Computed values

| Formula | Space group | Case | Method | Remark | Calculated bandgap energy [eV] | experiment |
|---|---|---|---|---|---|---|
| ordered Na2AuSb0.5As0.5 | Amm2 | -0.75% isotropic strain within the (100) plane | HSE06@PBE | - | 0.72 | - |
| GeSiN2O | Cm | -0.5% isotropic strain within the (001) plane | HSE06@PBE | - | 5.21 | - |
| Pb2CoZnS4 | P4/mmm | at 3 GPa | GGA-PBEsol | - | 0.00 | - |
| ZB indium monoarsenide | - | at 4 GPa | PBEsol0 | - | 0.92 | InAs (sphalerite, F-43m) at ambient pressure: band gap = 0.36 eV (at Γ) |
| tetragonal LiH2N | - | -1.5% isotropic strain within the (110) plane | HSE06@PBE | - | 4.88 | - |
| Co3GeSi2 | Cmmm | +2% biaxial strain in the (010) plane | GGA-PBEsol | - | 0.00 | - |
| B4N3As | P-6m2 | in the B4N3P lattice | HSEsol | - | 0.66 | - |
| ZrVN2 | R-3m | at 6 GPa | GGA-PBEsol | - | 0.00 | - |
| ordered AgTa0.5Nb0.5O3 | R3 | +3% isotropic strain within the (0001) plane | HSE06@PBE | - | 3.69 | - |
| Hf5SiN8 | R-3m | at 10 GPa | GLLB-SC | - | 2.51 | - |
| ordered W0.5Mo0.5S2 | Pm | -1% isotropic strain within the (001) plane | r2SCAN meta-GGA | - | 0.97 | unstrained W0.5Mo0.5S2 (alloy, P63/mmc): band gap = 1.4 eV (photoluminescence at ambient conditions) |
| MoSeTe | P63mc | +1% isotropic strain within the (0001) plane | B3PW91 | - | 1.39 | - |
| AgYO2 | P63/mmc | -0.5% isotropic strain within the (11-20) plane | r2SCAN meta-GGA | - | 3.00 | - |
| Li2TaSbO6 | R3 | applied [0001]–[11-20] shear of +3% | DFT-LDA | - | 2.97 | - |
| aluminum monophosphide | F-43m | in the AlAs lattice | HSE06@PBE | - | 2.48 | unstrained AlP (sphalerite, F-43m): band gap = 2.5 eV (298 K) |
| ordered Mg0.5Cd0.5S | P3m1 | at 4 GPa | HSE06 hybrid DFT | - | 3.40 | - |
| ordered HgSe0.5Te0.5 | P3m1 | in the Cd2SeTe lattice | HSEsol | - | 0.00 | - |
| tin(IV) oxide | - | 2D slab | DFT-LDA | - | 2.68 | - |
| BiSbS2I2 | Pmn21 | - | DFT-LDA | - | 1.44 | - |
| ordered Al0.2Sc0.8N | R-3m | +2% isotropic strain within the (0001) plane | GGA-PBEsol | doubtful: the gap is so narrow that the bands may be crossed or inverted | 0.04 | - |
| silicon(IV) oxide | Fd-3m | - | AM05 | - | 5.65 | SiO2 (quartz, P3121): band gap = 9.0 eV (approximate) |
| Ge2As2STe4 | R3m | - | SCAN | - | 0.35 | - |
| dolomite-type BaB2TiO6 | - | +1% uniaxial strain parallel to [0001] | r²SCAN0 | - | 5.41 | - |
| ordered In0.5Ga0.5N | Cm | +1% uniaxial strain parallel to [001] | HSE06@PBE | - | 1.46 | In0.5Ga0.5N (alloy, wurtzite, P63mc): band gap = 1.75 eV (film, 295 K, optical absorption) |